First-principles data

- CdZnPb2As4 (I-4): HSE06 theoretical band gap 0.0 eV
- ordered Cd0.6Zn0.4S, film with its surfaces parallel to the (100) planes, about 8 Å thick ({110} on the underlying cubic axes), with Te for the outermost S: sX-LDA theoretical band gap 1.6 eV
- orthorhombic Cd2Sn2AsP3 (Fmm2): MS-PBEl theoretical band gap 0.0 eV
- (100)-oriented orthorhombic SrPtAuAl5 surface (Imm2), 4.1 Å film: vdW-DF2 theoretical band gap 0.0 eV
- cubic ZrNiBi (F-43m): HISS theoretical band gap 0.0 eV
- TlCuHfS3 (Cmcm), (110) surface, 10.6 Å film: sX-LDA theoretical band gap 1.7 eV
- (010)-oriented orthorhombic BiInSe3 surface (Pnma), 8.2 Å film: HSE06 theoretical band gap 2.2 eV; vs observed: BiInSe3 (alloy, R-3m): band gap 0.85 eV (film, optical)
- (110)-oriented orthorhombic MgVO3 surface (Cmcm), 4.7 Å film: PBEsol+DMFT theoretical band gap 1.2 eV
- triclinic TaGaOBr3Cl (P1): HSE06 theoretical band gap 2.1 eV
- cubic Sc2Pt2Se7 (Fd-3m): HSE06 theoretical band gap 0.2 eV
- (110)-oriented tetragonal MnAgAl2 surface (P4/mmm), 7.9 Å film: HSE06 theoretical band gap 0.0 eV
- (101)-oriented monoclinic Ba5Mg4In4 surface (C2/m), 4.7 Å film: HSE06 theoretical band gap 0.0 eV
- orthorhombic V5InC2 (Immm): HSE06 theoretical band gap 0.0 eV
- (100)-oriented tetragonal ordered Hf0.5Ti1.5P surface (I4mm), 3.6 Å film: r²SCAN+SOC theoretical band gap 0.0 eV
- (11-20)-oriented rhombohedral MgZn3Se3Te surface (R3m), 10.3 Å film: LDA theoretical band gap 1.6 eV
- (100)-oriented tetragonal BaNbRhAs2 surface (I-4m2), 10.2 Å film: PBEsol theoretical band gap 0.0 eV
- (11-20)-oriented rhombohedral GaAlAsSb surface (R3m), 10.4 Å film: r²SCAN+D4 theoretical band gap 0.9 eV
- (100)-oriented tetragonal CaScSb surface (I4/mmm), 8.9 Å film: r2SCAN theoretical band gap 0.0 eV
- trigonal PdNi3GeSi (P3m1): HSEsol theoretical band gap 0.0 eV
- (110)-oriented tetragonal Au5Cu3 surface (P4/mmm), 4.0 Å film: HSE06 theoretical band gap 0.0 eV
- cubic Po2SO3 (Pn-3m): HSE06 theoretical band gap 1.1 eV
- (100)-oriented monoclinic Mg3La2Co2 surface (C2/m), 5.0 Å film: r2SCAN theoretical band gap 0.0 eV
- VCu2 (P6/mmm): HSE06 theoretical band gap 0.0 eV
- (110)-oriented cubic HfCrFeAl surface (F-43m), 8.6 Å film: PBEsol+DMFT theoretical band gap 0.0 eV
- (110)-oriented monoclinic TiV5 surface (C2/m), 14.5 Å film: HSE06 theoretical band gap 0.0 eV
- (11-20)-oriented hexagonal TbGa2 surface (P6/mmm), 8.4 Å film: PBEsol theoretical band gap 0.0 eV
- hexagonal TaTe2 (P-6m2), 2D sheet, 1 layer: r²SCAN+D3(BJ) theoretical band gap 0.0 eV; vs observed: bulk TaTe2 (C2/m): band gap 0 eV (metallic, no gap)
- CaPtGa2, film with its surfaces parallel to the (010) planes, about 10 Å thick: HISS theoretical band gap 0.0 eV
- (10-10)-oriented hexagonal CaPtGe surface (P-62m), 6.1 Å film: rev-vdW-DF2 theoretical band gap 0.0 eV
- (110)-oriented cubic YAuAgAl surface (F-43m), 4.8 Å film: TASK theoretical band gap 0.0 eV
- cubic RhAsSe (P2_13): PBEsol+DMFT theoretical band gap 1.1 eV
- orthorhombic Cs2Te3 (Cmc2_1): PBEsol theoretical band gap 0.5 eV